Calculations on rhombohedral bismuth ferrite (space group R3c) with PBEsol+U yield a calculated band gap E_g of 2.21 eV.
Calculations on SnSi₃C₂Ge₂ (space group Pm) ([001]–[010] shear strain: +3.6%) with r2SCAN (remark: doubtful: the k-mesh, or the interpolation on it, may be too coarse) yield a mean density of states in a window of roughly ±0.2 eV centred on E_F of 0.211 states/eV per atom.
Calculations on NiSc (space group Pm3̄m) ((001) plane strained biaxially by +1.5%) with MACE-MPA-0 (machine-learned potential) (remark: without LO-TO splitting) yield a highest phonon wavenumber at q = 0 (without LO–TO splitting) of 165 cm-1.
Calculations on Sc₂GaAlO₆ (space group P6̄m2) with PBEsol (remark: without LO-TO splitting) yield a highest phonon wavenumber at q = 0 (without LO–TO splitting) of 742 cm-1.
With LDA (VWN), we obtain for K₄PtNi (space group R3̄m) a net magnetization of 0.01 Bohr magnetons per atom.
When unstrained MgSnN2 (alloy, Fm-3m) is measured, the band gap is 2.3 eV. With HSE06, we obtain for MgSnN2 (space group P3m1) (on the lattice of MgGeN2) a calculated direct gap E_g,dir of 1.392 eV.
With PBEsol, we obtain for Sr2ZrSnO6 (space group Fm-3m) a volume of 13.7 Å^3/atom.
With r2SCAN, we obtain for zinc-blende CdS (space group F-43m) (remark: doubtful: it includes the strain energy of another functional's geometry) an energy relative to wurtzite of 2.45 meV/atom.
Calculations on NaLiAs₂F₁₂ (space group R3̄m) (pressurized to 4.5 GPa) with PBE yield a volume of 13.8 Å^3/atom.
With optB88-vdW, we obtain for GeBi₃SbTe₇ (space group P3m1) a calculated direct gap E_g,dir of 0.360 eV.
With SCAN, we obtain for NbWTe₄ (space group Cm) (remark: doubtful: it includes the strain energy of another functional's geometry) a formation energy of -0.22 eV per atom.
With LAK, we obtain for PbSi₃C₂Ge₂ (space group Cmm2) (-1% strain applied along the [001] axis) a calculated band gap E_g of 0.00 eV.
Experimentally, SiC (P63mc) has an electron mass of 0.36 m_e (4H, 300 K). With LDA, we obtain for 4H-SiC (space group P63mc) a CBM effective mass of 0.36 m_0.
Calculations on Cd₃Br₄Cl₂ (space group P1̄) ((100) plane strained biaxially by -2.4%) with r2SCAN yield a calculated band gap E_g of 3.44 eV.
Calculations on ZrSe₂ (zirconium diselenide) (space group P3̄m1) (pressurized to 3 GPa) with PBE+D3(BJ) yield a Voigt–Reuss–Hill shear modulus of 36.46 GPa, a VRH-averaged elastic modulus E of 89.80 GPa, a single-crystal elastic constant C11 of 123.6 GPa, a single-crystal elastic constant C12 of 28.32 GPa, a single-crystal elastic constant C13 of 25.24 GPa and a single-crystal elastic constant C33 of 99.93 GPa.
Calculations on ordered Ta₀.₂₅Nb₀.₇₅P (space group Pmm2) with PBE yield a lattice parameter a of 3.332 Å, a b of 3.343 Å, a unit-cell parameter c of 11.47 Å, a density of 7.585 g cm⁻³ and a mean NN distance of 2.541 Å.
With PBE, we obtain for Ta₃VSe₁₆I₂ (space group F222) (remark: doubtful: the gap is so narrow that the bands may be inverted) a hole effective mass (harmonic mean over directions) of 0.284 m_0.
With PET-OMat-S (machine-learned potential), we obtain for InGa₂Al₅N₈ (space group P4̄2m) (-1.5% equibiaxial strain in (001), other strain components zero) a strain energy E_s of 6.660 meV/atom and a mean in-plane stress (negative in compression) of -6.343 GPa.
With r2SCAN, we obtain for α-cristobalite silica (space group P4₁2₁2) a total energy with respect to the P6522 structure of -13.71 meV/atom.
Calculations on RbAgSe (space group I4/mmm) with PW91 yield a CBM effective mass of 0.42 m_0.
With GW (G0W0 from PBE), we obtain for CuCNTe (space group R3m) a calculated direct gap E_g,dir of 2.379 eV.
With PBEsol, we obtain for Tl₂AgTiF₆ (space group Fm3̄m) a calculated band gap E_g of 0.00 eV.
Calculations on ordered Zr₀.₇₅Ti₀.₂₅O₂ (space group I4̄2m) ((110) plane strained biaxially by -1%) with PBEsol yield a lattice parameter a of 5.036 Å, a unit-cell parameter c of 10.28 Å, a density of 5.729 g cm⁻³, a mean NN distance of 1.978 Å, a shortest O–neighbor distance in the first coordination shell of 1.845 Å and a maximum first-shell O–neighbour separation r_max of 2.198 Å.
With PBE, we obtain for PbFe2SnO6 (space group Fm-3m) a net magnetization of 0.67 Bohr magnetons per atom.
With GFN1-xTB (tight binding), we obtain for ordered W₀.₇₅Mo₀.₂₅Se₂ (space group Pmm2) (+0.8% strain applied along the [100] axis) a hole effective mass (harmonic mean over directions) of 0.736 m_0, a strain energy E_s of 0.599 meV/atom and a tension-positive uniaxial stress of 1.247 GPa.
With mBJ, we obtain for alpha-NaH₂N (space group Fddd) (+4.5% strain applied along the [001] axis) (remark: doubtful) a hole effective mass (harmonic mean over directions) of 4.687 m_0.
With PET-OMat-S (machine-learned potential), we obtain for LaTaP₂Cl₂ (space group R3̄m) a single-crystal elastic constant C44 of 25.96 GPa.
In the lab, CsSnBr3 (Pm-3m) shows a = 5.785 Å (cubic perovskite, powder XRD). Calculations on cubic cesium tin bromide with r2SCAN yield a density of 4.091 g cm⁻³, a mean NN distance of 3.163 Å, a lattice parameter a of 5.843 Å and an average Sn-site bond length (6 nearest neighbors) of 2.921 Å.
Calculations on La₂Zr₂O₇ (lanthanum zirconate) (space group Fd3̄m) with RPBE yield a CBM effective mass of 1.18 m_0.
Calculations on InTe (indium monotelluride) (space group C2/m) (in the InSe lattice) with PBE+D3(BJ) yield a mean NN distance of 2.765 Å and an average Te-site bond length (3 nearest neighbors) of 2.829 Å.
As measured, Cs2SnBr6 (Fm-3m) has a highest zone-centre phonon of 222 cm⁻¹ (298 K, nu3 (t1u) mode). With PBEsol, we obtain for vacancy-ordered double perovskite Cs2SnBr6 (space group Fm-3m) (remark: without LO-TO splitting) a highest phonon wavenumber at q = 0 (without LO–TO splitting) of 206 cm-1.
With r2SCAN, we obtain for In5NP3As (space group Imm2) a calculated band gap E_g of 0.20 eV.